DFT results

NiAgIn4 in No. 97 was studied in PBEsol, where its lattice parameter a equals 6.657 Å, its unit-cell parameter c equals 5.358 Å, its mass density equals 8.754 g/cm³, its average nearest-neighbor distance equals 2.784 Å and its separation of the closest pair of atoms equals 2.679 Å.
TiO2 in No. 62 was studied in PBEsol, where its lattice parameter a equals 5.886 Å, its lattice constant b equals 3.719 Å, its unit-cell parameter c equals 9.049 Å, its mass density equals 2.678 g/cm³, its average nearest-neighbor distance equals 1.826 Å and its separation of the closest pair of atoms equals 1.771 Å. Experiment gives TiO2 (orthorhombic) a density of 4170 kg/m³ (293 K).
Within PBE, ordered PbS0.8Se0.2 in No. 71 is found to have a lattice parameter a of 4.276 Å, a lattice constant b of 6.056 Å, a unit-cell parameter c of 21.39 Å, a mass density of 7.455 g/cm³, an average nearest-neighbor distance of 3.002 Å and a separation of the closest pair of atoms of 2.989 Å.
Within PBEsol, HgTe in No. 119 is found to have a lattice parameter a of 5.873 Å, a unit-cell parameter c of 3.081 Å, a mass density of 10.26 g/cm³, an average nearest-neighbor distance of 3.036 Å and a separation of the closest pair of atoms of 3.036 Å. When HgTe (coloradoite, F-43m) is measured, the density is 8.09 g/cm³ (calculated from X-ray cell).
Within r2SCAN, a Cu substitutional on Zn (site 2 of 2) in MgZn2O3 in No. 146 (1 out of 8) is found to have a lattice parameter a of 5.641 Å, a unit-cell parameter c of 15.45 Å, an avg. dopant–NN distance (4 neighbors) of 1.981 Å and a relative variation of the volume per atom of -0.140 %.
Within PBE, a Cl substitutional on O (next to 1 Cu) in Cu2InGaO4 in No. 164 (x_Cl = 6.25%) is found to have a lattice parameter a of 3.230 Å, a unit-cell parameter c of 11.78 Å, a ⟨dNN⟩ at the dopant site of 2.186 Å and a relative variation of the volume per atom of 3.470 %.
ZnSiN2 in P3m1 was studied in r2SCAN, where its lattice parameter a equals 3.044 Å, its unit-cell parameter c equals 5.221 Å, its mass density equals 4.814 g/cm³, its average nearest-neighbor distance equals 1.776 Å and its separation of the closest pair of atoms equals 1.644 Å.
Within r2SCAN, GaAl2Sb3 in No. 119 is found to have a lattice parameter a of 4.362 Å and a unit-cell parameter c of 18.50 Å.
A Sn substitutional on Sb in SrPtSb in No. 187 (25% Sn-doped, at a (0001) biaxial strain of +0.75% (ordered structure's axes)) was studied in PBEsol, where its lattice parameter a equals 4.545 Å, its unit-cell parameter c equals 4.386 Å, its avg. dopant–NN distance (3 neighbors) equals 2.620 Å and its relative variation of the volume per atom equals -0.208 %.
Within PBEsol, Zr3WRu2Si3 in No. 38 is found to have a lattice parameter a of 3.498 Å, a lattice constant b of 11.78 Å and a unit-cell parameter c of 6.912 Å.
K2TaNbO6 in No. 160 was studied in PBEsol, where its lattice parameter a equals 5.644 Å, its unit-cell parameter c equals 13.84 Å, its mass density equals 5.845 g/cm³, its average nearest-neighbor distance equals 2.095 Å and its mean K–neighbor distance (12 nearest neighbors) equals 2.824 Å.
NiAs-type ScTe (with +1% equibiaxial strain applied parallel to (0001)) was studied in PBEsol, where its lattice parameter a equals 4.083 Å and its unit-cell parameter c equals 6.864 Å. Experimentally, unstrained ScTe (NiAs type, P63/mmc) has a = 4.12, c = 6.748 Å.
A Ge substitutional on N in sinoite (Si2N2O) (1 out of 16) was studied in PBE, where its lattice parameter a equals 9.006 Å, its lattice constant b equals 5.584 Å, its unit-cell parameter c equals 4.972 Å, its avg. dopant–NN distance (3 neighbors) equals 2.239 Å and its relative variation of the volume per atom equals 2.622 %.
LaPtIn in P-62m was studied in r2SCAN, where its lattice parameter a equals 7.725 Å, its unit-cell parameter c equals 4.180 Å, its mass density equals 10.35 g/cm³, its average nearest-neighbor distance equals 2.957 Å and its separation of the closest pair of atoms equals 2.821 Å. Experimentally, it has a = 7.699, c = 4.133 Å (hexagonal ZrNiAl-type, 300 K, powder XRD).
Nb substituting for Hf in HfN in F-43m (1 in 16) was studied in PBE, where its lattice parameter a equals 4.898 Å, its avg. dopant–NN distance (4 neighbors) equals 2.114 Å and its relative variation of the volume per atom equals -0.558 %.
Ti4AlN3 in P63/mmc was studied in PBEsol, where its lattice parameter a equals 2.964 Å and its unit-cell parameter c equals 23.24 Å. Experimentally, it has a = 2.99, c = 23.38 Å (hexagonal, 298 K).